r²SCAN gives Sc$_{3}$AlO$_{6}$ (R$\bar{3}$) a heat of formation of -3.72 eV atom⁻¹.
r²SCAN predicts that Na$_{3}$InO$_{3}$ (P$\bar{1}$) has a heat of formation of -1.62 eV atom⁻¹.
PBE0 predicts that alpha-aluminium oxide (R$\bar{3}$c) has a heat of formation of -3.17 eV atom⁻¹. Measurements on Al2O3 (R-3c) find a formation enthalpy of -400.4 kcal/mol (α, 298.16 K).
r²SCAN+rVV10 gives V$_{5}$Te$_{8}$ (C2/m) a heat of formation of -0.56 eV atom⁻¹.
HSE06+D3 gives lithium zinc antimonide (P6$_{3}$mc) a heat of formation of -0.47 eV atom⁻¹.
r²SCAN predicts that CaZnGa (Imm2) has a heat of formation of -0.49 eV atom⁻¹.
r²SCAN+U+rVV10 predicts that MgMo$_{2}$O$_{4}$ (Fd$\bar{3}$m) has a heat of formation of -2.26 eV atom⁻¹.
r²SCAN+rVV10 predicts that Pd$_{8}$Te (I4/mmm) has a heat of formation of -0.14 eV atom⁻¹.
r²SCAN+rVV10 gives ZnAlAsSe (Pmn2$_{1}$) a heat of formation of -0.72 eV atom⁻¹.
r²SCAN gives Dy$_{4}$P$_{3}$ (R$\bar{3}$m) a heat of formation of -1.59 eV atom⁻¹.
r²SCAN predicts that AcNi$_{2}$Si$_{2}$ (C2/c) has a heat of formation of -0.71 eV atom⁻¹.
r²SCAN predicts that CeCu₂In (Fm3̄m) has a heat of formation of -0.29 eV atom⁻¹.
HSE06 gives Cu2HgGeTe3S (Cm) a heat of formation of -0.26 eV atom⁻¹.
r²SCAN+rVV10 predicts that defect chalcopyrite ZnGa2Se4 (I-4) has a heat of formation of -0.76 eV atom⁻¹.
r²SCAN+U gives Ni2CrO2(BO3) (Pbam) a heat of formation of -2.01 eV atom⁻¹.
r²SCAN+rVV10 gives Li2SrSiTe4 (I-42m) a heat of formation of -0.99 eV atom⁻¹.
r²SCAN predicts that Pt$_{7}$CdSi$_{2}$ (I4/mmm) has a heat of formation of -0.59 eV atom⁻¹.
r²SCAN gives Pd$_{2}$InAs (P2$_{1}$/c) a heat of formation of -0.48 eV atom⁻¹.
HSE06 predicts that double perovskite La$_{2}$MgSnO$_{6}$ has a heat of formation of -2.89 eV atom⁻¹.
r²SCAN+rVV10 predicts that YAlCO (R-3m) has a heat of formation of -1.84 eV atom⁻¹.
r²SCAN gives Zn$_{2}$SiS$_{4}$ (I$\bar{4}$2m) a heat of formation of -0.88 eV atom⁻¹.
r²SCAN+rVV10 predicts that sulphuryl fluoride (P4$_{1}$2$_{1}$2) has a heat of formation of -1.67 eV atom⁻¹.
r²SCAN predicts that ZrTi5C6 (C2/m) has a heat of formation of -0.94 eV atom⁻¹.
r²SCAN gives Y$_{4}$BiSe$_{2}$ (Cmcm) a heat of formation of -1.46 eV atom⁻¹.
r²SCAN+rVV10 gives sodium tellurate dihydrate (C2/c) a heat of formation of -1.39 eV atom⁻¹.
r²SCAN predicts that GdPt$_{2}$O$_{4}$ (I4$_{1}$/a) has a heat of formation of -1.78 eV atom⁻¹.
r²SCAN+rVV10 predicts that La$_{2}$Si$_{3}$O$_{9}$ (P6$_{3}$/m) has a heat of formation of -3.38 eV atom⁻¹.
rev-vdW-DF2 predicts that SrBiS$_{2}$F (P4/nmm) has a heat of formation of -1.90 eV atom⁻¹.
r²SCAN+rVV10 predicts that Li$_{2}$Sn$_{2}$S$_{3}$ (C2/m) has a heat of formation of -0.88 eV atom⁻¹.
r²SCAN gives ordered Ga$_{0.75}$Al$_{0.25}$P (I$\bar{4}$2m) a heat of formation of -0.57 eV atom⁻¹.
r²SCAN gives InNb$_{3}$N$_{4}$ (Pm$\bar{3}$m) a heat of formation of -0.58 eV atom⁻¹.
r²SCAN+U predicts that ferric arsenate (Imma) has a heat of formation of -1.53 eV atom⁻¹. Measurements on FeAsO4 (P21/c) find a formation enthalpy of -899 kJ/mol (298.15 K, calorimetry).